Computed values

| formula | space group | case | functional | calculated band-gap energy [eV] | observed |
|---|---|---|---|---|---|
| Al3Ru2 | P-3m1 | - | HSE06 | 0.00 | - |
| MoAsP | C2/m | - | HSE06 | 0.00 | - |
| AlB2-type VB2 | P6/mmm | -1.5% uniaxial strain along [0001] | HSE06 | 0.00 | unstrained VB2 (P6/mmm): band gap 0 eV (a metal, no gap) |
| Hg4SSe3 | P-4m2 | - | HSE06 | 0.00 | - |